Benchmark for Li3As (Fm-3m)

Lattice constant a. Calculations give 6.078 Å with DFT-PBEsol and 6.154 Å with DFT-PBE. Experiment gives 6.214 Å (powder X-ray diffraction).